{"formula": "GaO3Sc", "sg": "R-3", "xc": "PET-OMat-S (machine-learned potential)", "average volume per atom [Å3/atom]": 11.0}
{"formula": "Br2HfKP", "sg": "P-6m2", "xc": "DFT-PBEsol", "average volume per atom [Å3/atom]": 30.3}
{"formula": "O8SiSn2W", "sg": "R3m", "case": "at 2 GPa", "xc": "DFT (r2SCAN)", "average volume per atom [Å3/atom]": 25.8}
{"formula": "Hf2O8SnZr", "sg": "P1", "case": "+2.4% axial strain in the [001] direction", "xc": "DFT (r2SCAN)", "average volume per atom [Å3/atom]": 11.8}
{"formula": "BaK2S2", "sg": "P-3m1", "xc": "PET-OMAD-S+D3(BJ) (machine-learned potential)", "average volume per atom [Å3/atom]": 30.2}
{"formula": "NaPb5", "sg": "P-421m", "xc": "PET-OMat-S (machine-learned potential)", "average volume per atom [Å3/atom]": 34.7}
{"formula": "ordered Ga0.5Al0.5As", "sg": "P3m1", "case": "(0001)-plane biaxial strain: -1.5%", "xc": "DFT-PBEsol", "average volume per atom [Å3/atom]": 22.5}
{"formula": "Cd4HgTe5", "sg": "Imm2", "xc": "PET-MAD-S 1.6+D3(BJ) (machine-learned potential)", "average volume per atom [Å3/atom]": 34.6}
{"formula": "NiTi2", "sg": "Fd-3m", "xc": "DFT-PBEsol", "remark": "doubtful: the cell may not be fully relaxed", "average volume per atom [Å3/atom]": 14.4, "measured": "volume = 14.94 Å³/atom (diffraction)"}
{"formula": "C2O6Ti", "sg": "C2", "xc": "DFT-PBEsol", "average volume per atom [Å3/atom]": 9.8}
{"formula": "Ba2O6TaY", "sg": "P4/mmm", "case": "at 12 GPa", "xc": "DFT (LDA)", "average volume per atom [Å3/atom]": 13.8}
{"formula": "Ba3SSi", "sg": "Pm-3m", "xc": "DFT-PBE", "average volume per atom [Å3/atom]": 42.7}
{"formula": "N2TaW", "sg": "P3m1", "case": "-2% axial strain in the [0001] direction", "xc": "DFT-PBE", "average volume per atom [Å3/atom]": 12.6}
{"formula": "ordered Zr0.5Ti0.5O2", "sg": "P-4m2", "case": "at 6 GPa", "xc": "SevenNet-0 (machine-learned potential)", "average volume per atom [Å3/atom]": 10.5}
{"formula": "CdCeNi4", "sg": "F-43m", "case": "+0.75% axial strain in the [001] direction", "xc": "PET-OMat-S (machine-learned potential)", "average volume per atom [Å3/atom]": 14.7, "measured": "unstrained CdCeNi4 (F-43m): volume = 14.72 Å³/atom (diffraction)"}
{"formula": "GeSiCSn", "sg": "P3m1", "xc": "DFT (LDA)", "average volume per atom [Å3/atom]": 17.3}
{"formula": "ordered Cs0.5Li0.5AuCl3", "sg": "I-4m2", "case": "at 1.5 GPa", "xc": "DFT-PBEsol", "average volume per atom [Å3/atom]": 25.9}
{"formula": "N6NbTa5", "sg": "P-6", "xc": "PET-OMAD-S (machine-learned potential)", "average volume per atom [Å3/atom]": 11.3}
{"formula": "tantalum", "sg": "Pm-3n", "xc": "PET-OMat-S (machine-learned potential)", "average volume per atom [Å3/atom]": 18.6, "measured": "Ta (P-421m): volume = 18.41 Å³/atom (diffraction)"}
{"formula": "BTO", "sg": "Amm2", "xc": "MACE-MPA-0 (machine-learned potential)", "average volume per atom [Å3/atom]": 13.5, "measured": "volume = 12.87 Å³/atom (diffraction)"}
{"formula": "BaPbHf2O6", "sg": "P4/mmm", "case": "-1.6% biaxial strain in the (001) plane", "xc": "DFT-PBE", "average volume per atom [Å3/atom]": 14.3}
{"formula": "LiMg2Mn3O8", "sg": "R3m", "xc": "CHGNet 0.3.0 (machine-learned potential)", "average volume per atom [Å3/atom]": 10.7}
{"formula": "ordered Na0.5Li0.5NbO3", "sg": "R3", "case": "-1% axial strain in the [0001] direction", "xc": "PET-OMAD-S+D3(BJ) (machine-learned potential)", "average volume per atom [Å3/atom]": 11.0}
{"formula": "BaGe", "sg": "Cmcm", "case": "-2% uniaxial strain along [001]", "xc": "PET-OMat-S (machine-learned potential)", "average volume per atom [Å3/atom]": 33.7, "measured": "unstrained BaGe (Cmcm): volume = 32.45 Å³/atom (diffraction)"}